First-principles data

Calculations on Fe₂AlO₄ spinel (Fd3̄m) with GGA-PBE yield a volume of 10.4 Å³/atom.

Calculations on Tl₄SnS₄ (P2₁) with r²SCAN yield a volume of 30.3 Å³/atom. In experiments on Tl4SnS4 (P21/c), the volume is 28.52 Å³/atom (293 K, diffraction).

With r²SCAN, we obtain for Li₄CO₄ (Cmcm) a volume of 7.8 Å³/atom.

With LAK, we obtain for LiMgP (P4̄3m) a volume of 18.2 Å³/atom.

Calculations on FeCoRh₃Sn (I4/mmm) with r²SCAN yield a volume of 14.3 Å³/atom.

Calculations on Cr₃IrN (Pm3̄m) with r²SCAN yield a volume of 11.7 Å³/atom.

Calculations on MoO(OH) (Pmn2₁) with r²SCAN yield a volume of 8.9 Å³/atom.

With r2SCAN+U, we obtain for LiFePdF₆ (P4̄2₁m) a volume of 12.0 Å³/atom.

Calculations on Y₃Al₂ (P4₂/mnm) with r²SCAN yield a volume of 26.1 Å³/atom.

Calculations on Bi₂I₃Cl₃ (Fdd2) with r2SCAN+rVV10 yield a volume of 37.7 Å³/atom.

With r²SCAN, we obtain for Zr₂RuCd (Fm3̄m) a volume of 19.4 Å³/atom.

With PBE0, we obtain for rubidium hexafluorobismuthate (R3̄) a volume of 18.4 Å³/atom. Experimentally, it has a volume of 16.93 Å³/atom (diffraction).